First-principles data

When TlRuOCl₄ (C2/m, #12) is calculated with r2SCAN+rVV10, the cell volume per atom is 21.1 Å3/atom.
When Zr2N (R-3m) is calculated with r2SCAN, the cell volume per atom is 16.4 Å3/atom.
When ordered ZnGa₀.₅Al₀.₅ (Pmma, #51) is calculated with r2SCAN, the cell volume per atom is 15.4 Å3/atom.
We ran r2SCAN on Mn₃S₄ (P1̄, #2) and found that its cell volume per atom is 20.4 Å3/atom.
When Ba₂(PO₄)Br (P2₁/c, #14) is calculated with r2SCAN, the cell volume per atom is 21.6 Å3/atom.
We ran r2SCAN+rVV10 on C₄H₁₀DyN₃O₁₂ (P1̄, #2) and found that its cell volume per atom is 9.4 Å3/atom. As measured, it has a volume of 9.94 Å³/atom (296 K, diffraction).
When LiSrPuBr₆ (P3̄1c, #163) is calculated with r2SCAN+U, the cell volume per atom is 33.2 Å3/atom.
We ran r2SCAN on LaNi₆Zn₆ (Immm, #71) and found that its cell volume per atom is 13.6 Å3/atom.
When GdYb₃V₄O₁₆ (C222, #21) is calculated with r2SCAN, the cell volume per atom is 13.1 Å3/atom.
When NaAgHgBr₄ (Imma, #74) is calculated with r2SCAN+rVV10, the cell volume per atom is 28.9 Å3/atom.
When Pd₁₅P₂ (R3̄, #148) is calculated with r2SCAN, the cell volume per atom is 14.9 Å3/atom. When it is measured, the volume is 14.65 Å³/atom (diffraction).
When InTe (P6̄m2, #187) is calculated with r2SCAN+rVV10, the cell volume per atom is 35.8 Å3/atom. In the lab, InTe (Fm-3m) shows a volume of 29.22 Å³/atom (diffraction).
We ran r2SCAN on ZnZr₄S₈ (R3̄m, #166) and found that its cell volume per atom is 21.7 Å3/atom.
When RhH2F6 (C2/c) is calculated with r2SCAN+rVV10, the cell volume per atom is 11.2 Å3/atom.
When Ti₄NbRu₃ (Pmmm, #47) is calculated with r2SCAN, the cell volume per atom is 15.1 Å3/atom.
We ran r2SCAN+U on Sr₂Cu₂CoAlO₇ (Ima2, #46) and found that its cell volume per atom is 12.3 Å3/atom.
When Ni₆RuPt₅ (Immm, #71) is calculated with r2SCAN, the cell volume per atom is 13.0 Å3/atom.
When Na2AgYI6 (R3) is calculated with r2SCAN+rVV10, the cell volume per atom is 37.4 Å3/atom.
We ran r2SCAN+rVV10 on C12H12CuN2O6 (Cc) and found that its cell volume per atom is 9.7 Å3/atom.
We ran r2SCAN on Sc5Ni2RhIn2 (P4/mbm) and found that its cell volume per atom is 19.0 Å3/atom.
When Cs₂RbGaF₆ (Fm3̄m, #225) is calculated with r2SCAN, the cell volume per atom is 19.2 Å3/atom.
We ran r2SCAN+U on KMn₃AlO₈ (Cm, #8) and found that its cell volume per atom is 10.4 Å3/atom.
When Na₃U₂NpN₆ (C2/m, #12) is calculated with r2SCAN, the cell volume per atom is 15.0 Å3/atom.
We ran r2SCAN+rVV10 on Sr₂GeSe₃ (C2/c, #15) and found that its cell volume per atom is 28.4 Å3/atom.